DFT results

formula; symmetry; case; functional; result; experimental value
Ti2CN; Cmmm, no. 65; +1.5% shear strain between [100] and [010]; GFN1-xTB (tight binding); "energy relative to the unstrained cell 0.783 meV/atom; shear stress 1.741 GPa"; -
yttrium iridium silicide (YIr2Si2); I4/mmm, no. 139; at 3 GPa; DFT (LDA); volume 16 Å³ per atom; YIr2Si2 (P4/nmm) at ambient pressure: volume 16.12 Å³/atom (293 K, diffraction)
Sr3HfMn2O9; P4mm; -; DFT (LDA); net moment 0.0 μB per atom; -
hafnium zirconium oxide (HfZr2O6); Immm, no. 71; -; DFT-PBEsol; "lattice constant a 3.572 Å; lattice constant b 5.052 Å; lattice constant c 10.71 Å; density 7.848 g/cm³; mean distance to the nearest neighbour 2.180 Å; shortest distance from Zr to its first shell of neighbours 2.191 Å"; -